{"compound": "Ta3Ru2Rh2Co5", "space_group": "Pmm2, no. 25", "system": "+3% equibiaxial strain in (001)", "method": "MACE-MPA-0 (machine-learned potential)", "volume [Å³/atom]": 13.7}
{"compound": "AuAg3Sn4", "space_group": "P2/m", "system": "on the lattice of AuCu3Sn4", "method": "LAK", "density of states N(E) averaged over approximately EF ± 0.2 eV [states/eV per atom]": 0.256}
{"compound": "Na2MgMnF7", "space_group": "Imma, no. 74", "method": "PBE+U", "formation energy [eV atom⁻¹]": -3.18}
{"compound": "RbCuScN2", "space_group": "P-4m2, no. 115", "system": "under uniaxial strain of +3% in the [100] direction", "method": "PBE", "net spin moment [Bohr magnetons per atom]": 0.10}
{"compound": "bcc Fe", "space_group": "Im-3m", "method": "revPBE", "bulk modulus [GPa]": 173, "observed": "bulk modulus 165 GPa"}
{"compound": "ZrGe2", "space_group": "Fddd, no. 70", "system": "same cell size and shape as TiGe2", "method": "PBE", "density of states N(E) averaged over approximately EF ± 0.2 eV [states/eV per atom]": 0.292}
{"compound": "GaSc4Al2N7", "space_group": "I4mm", "system": "+2.25% biaxial strain in the (110) plane", "method": "PBE", "length of lattice vector a [Å]": 3.142, "unit-cell parameter c [Å]": 30.86, "volumetric mass density [g cm⁻³]": 4.381, "⟨dNN⟩ [Å]": 2.107, "minimum first-shell coordination distance d_min of N [Å]": 1.998, "longest N–neighbour distance in the first coordination sphere [Å]": 2.440}
{"compound": "VTaC2", "space_group": "I4_1/amd, no. 141", "method": "PET-OMat-S (machine-learned potential)", "bulk modulus [GPa]": 294}
{"compound": "B2 MgAg", "space_group": "Pm-3m, no. 221", "system": "-0.75% equibiaxial strain in (111)", "method": "PBEsol", "density of states N(E) averaged over approximately EF ± 0.2 eV [states/eV per atom]": 0.284, "average band velocity magnitude at EF [10⁵ m/s]": 12.89, "elastic strain energy [meV atom⁻¹]": 1.164, "half-trace of the in-plane stress tensor (compression negative) [GPa]": -1.364}
{"compound": "wurtzite CdSe", "system": "-0.8% equibiaxial strain in (11-20)", "method": "PBE", "elastic strain energy [meV atom⁻¹]": 0.757, "half-trace of the in-plane stress tensor (compression negative) [GPa]": -0.507}
{"compound": "simple cubic Sb", "method": "PBE", "volume [Å³/atom]": 29.8, "observed": "volume 31.55 Å³/atom (diffraction)"}
{"compound": "V2HfCN2", "space_group": "P3m1, no. 156", "method": "PBE", "volume [Å³/atom]": 9.9}
{"compound": "PrAlSn", "space_group": "I4_1md, no. 109", "system": "+3% equibiaxial strain in (001), other strain components zero", "method": "PBE", "⟨dNN⟩ [Å]": 2.932, "minimum first-shell coordination distance d_min of Al [Å]": 2.644, "longest Al–neighbour distance in the first coordination sphere [Å]": 2.666}
{"compound": "Co6AgNi", "space_group": "P-6m2, no. 187", "method": "revTPSS", "remark": "doubtful: it includes the strain energy of another functional's geometry", "formation energy [eV atom⁻¹]": 0.17}
{"compound": "CsNaMnO2", "space_group": "Cccm, no. 66", "method": "PBE+U", "largest single-site spin moment (m_max) [μ_B]": 4.480}
{"compound": "Th2In", "space_group": "I4/mcm, no. 140", "method": "r2SCAN", "density of states N(E) averaged over approximately EF ± 0.2 eV [states/eV per atom]": 0.948}
{"compound": "MnFeBr4", "system": "2D form", "method": "PBE", "net spin moment [Bohr magnetons per atom]": 1.50}
{"compound": "Mn6InZnN2", "space_group": "P4/mmm, no. 123", "method": "LDA", "volumetric mass density [g cm⁻³]": 8.531, "⟨dNN⟩ [Å]": 2.016, "length of lattice vector a [Å]": 3.743, "unit-cell parameter c [Å]": 7.471, "average distance from the In site to its 12 nearest neighbors [Å]": 2.680}
{"compound": "Tl2Al2SSe3", "space_group": "P3m1, no. 156", "method": "HSE06", "calculated bandgap energy [eV]": 1.36}
{"compound": "cubic CdS", "space_group": "F-43m, no. 216", "system": "+1.5% equibiaxial strain in (110), other strain components zero", "method": "PBEsol", "calculated bandgap energy [eV]": 0.91, "observed": "unstrained CdS (cubic, F-43m): band gap 2.48 eV"}
{"compound": "Ti8C5", "space_group": "R-3m", "method": "AM05", "density of states N(E) averaged over approximately EF ± 0.4 eV [states/eV per atom]": 0.499}
{"compound": "monoclinic AlNbO4", "system": "-1.5% equibiaxial strain in (001)", "method": "SevenNet-l3i5 (machine-learned potential)", "elastic strain energy [meV atom⁻¹]": 5.780, "half-trace of the in-plane stress tensor (compression negative) [GPa]": -5.194}
{"compound": "TaW4", "space_group": "C2/m, no. 12", "method": "PBEsol", "density of states N(E) averaged over approximately EF ± 0.2 eV [states/eV per atom]": 0.379, "direction-averaged Drude plasma frequency [eV]": 7.046, "directionally averaged resistivity–mean free path product [10⁻¹⁶ Ω m²]": 9.452}
{"compound": "MnVNP", "space_group": "Cc, no. 9", "system": "-0.8% equibiaxial strain in (001)", "method": "PBEsol", "longest V–neighbour distance in the first coordination sphere [Å]": 2.103, "out-of-plane strain normal to (001) [%]": 0.752}